Simulation summary

r-BN (space group R3m) by non-SCC DFTB+LJ (tight binding) => hole conductivity effective mass (directional harmonic mean) 0.975 m_e
ordered Ga0.5Al0.5P (space group P3m1, #156), (11-20) surface, slab thickness = 7.6 Å by r2SCAN => IP 5.93 eV
ordered Zn0.75Cd0.25S (space group P-43m, #215) by PBEsol => mean atomic volume 20.5 Å³/atom
ordered MgSe0.25S0.25Te0.5 (space group Pm, #6) by LDA (remark: doubtful) => hole conductivity effective mass (directional harmonic mean) 0.489 m_e
TiSiO4 (titanium orthosilicate) (space group Cmmm, #65), (010) surface, slab thickness = 6.2 Å by LDA => surface energy per unit area 1.07 J/m2
ZrSnS2Se2 (space group Pm, #6), two-dimensional (2D) nanosheet, 1 layer thick by PBE+D3(BJ) (remark: doubtful) => workfunction 5.98 eV
ordered Si0.5Ge0.375Sn0.125 (space group P3m1, #156) by PBEsol => mean density of states in a window of roughly ±0.4 eV centred on E_F 0.085 states/eV per atom
MgCuClBr3 (space group Cm, #8), two-dimensional (2D) nanosheet, 1 layer thick by r2SCAN+rVV10 => maximum local spin moment 0.500 μ_B
W3Mo5N8 (space group P-6m2) by AM05 => mean density of states in a window of roughly ±0.4 eV centred on E_F 0.395 states/eV per atom
zinc-blende aluminum arsenide (space group F-43m, #216), (110) surface, slab thickness = 18.1 Å by PBE => electron affinity χ 4.26 eV [lab value: AlAs (F-43m): electron affinity = 3.5 eV (300 K)]
beta-gallium selenide, two-dimensional (2D) nanosheet, 1 layer thick by PBE+D3(BJ) => electron affinity χ 3.79 eV [lab value: GaSe (phase not stated): electron affinity = 3.35 eV]
ordered Rb3P0.5As0.5 (space group P-6m2, #187) by PBE => mean atomic volume 43.3 Å³/atom
Ta2NbSi6 (space group C222, #21) by LDA => mean density of states in a window of roughly ±0.2 eV centred on E_F 0.373 states/eV per atom
ordered Hf0.75Zr0.25O2 (space group Pmm2, #25), In_Hf defect (site 1 of 2), 1 out of 6 by PBEsol => net spin magnetic moment per cell 0.918 μ_B, maximum local spin moment 0.125 μ_B
Si2CGe (space group P3m1, #156), N_C defect (site 2 of 2), 1 out of 8 by r2SCAN => energy of substitution 0.03 eV
ordered Hf0.5Zr0.5O2 (space group I-4m2, #119), (100) surface, slab thickness = 8.0 Å by HSE06@PBE => calculated direct gap E_g,dir 6.253 eV
NaC (space group I41/acd) by PBEsol => E_form 0.29 eV atom⁻¹ [lab value: formation enthalpy = 17.16 kJ/mol for Na2C2 (298 K)]
rhombohedral lanthanum aluminate (space group R-3c, #167) by WC (remark: doubtful: it includes the strain energy of another functional's geometry) => E_form -3.40 eV atom⁻¹ [lab value: formation enthalpy = -1801.6 kJ/mol (perovskite, 298 K)]
Sn4PbS3Te2 (space group R3m), (11-20) surface, 4.3 Å film by PBE => calculated E_g 1.22 eV
BaHgO2 (space group R-3m, #166), (11-20) surface, slab thickness = 4.2 Å by PBEsol+D3(BJ) => electron affinity χ 0.96 eV
hcp ruthenium (space group P63/mmc, #194), (0001) surface, slab thickness = 12.9 Å by LDA => workfunction 5.13 eV [lab value: work function = 5.52 eV (single crystal, (0001) face, photoemission)]
TiSn3S8 (space group R-3m, #166), I_S defect (next to 3 Sn), 12.5% I-doped by PBEsol => calculated HOMO-LUMO energy gap ΔE_HL 0.000 eV
WMoS2Se2 (space group Pm), sheet, 2 layers by GLLB-SC => calculated E_g 1.73 eV [lab value: WMoS2Se2 (alloy, P63/mmc): optical gap = 1.74 eV (nanostructure, UV-Vis absorbance)]
TiNiSi4 (space group R-3m, #166), neutral V_Ni defect, calculated in a cell of 24 atoms by PBE => mean density of states in a window of roughly ±0.4 eV centred on E_F 0.406 states/eV per atom